First-principles data

PET-OMat-S (machine-learned potential) predicts that In3Sn in I4/mmm has a compression modulus of 38 GPa.

DFT (PBE) gives YB6 in Pm-3m a compression modulus of 171 GPa. When it is measured, the bulk modulus is 165.9 GPa (cubic CaB6-type, 300 K, synchrotron X-ray diffraction in diamond anvil cell).